Computed values

When VNi (Pm-3m) is calculated with GGA-PBEsol, the density of states within about 0.2 eV of the Fermi energy is 1.715 states/eV per atom, the mean magnitude of the group velocity on the Fermi surface is 2.627 10⁵ m/s, the spin polarisation in the vicinity of the Fermi level is 7.01 % and the largest single-site spin moment (m_max) is 0.732 μ_B. As measured, VNi2 (Immm) has a volume of 11.57 Å³/atom (diffraction). When Pt2Mo-type VNi₂ is calculated with MEAM (force field) (remark: doubtful: it relaxed to a cell whose proportions differ from the given one's by over 8%), the cell volume per atom is 12.1 A^3/atom. When ordered CdSnAs₀.₅Sb₁.₅ (C2) is calculated with PET-MAD-S 1.6 (machine-learned potential) (remark: without LO-TO splitting), the highest phonon wavenumber at q = 0 (without LO–TO splitting) is 206 cm^-1. We ran HSE on GeTiO₃ (P4mm) and found that its electron effective mass m* is 0.40 mₑ.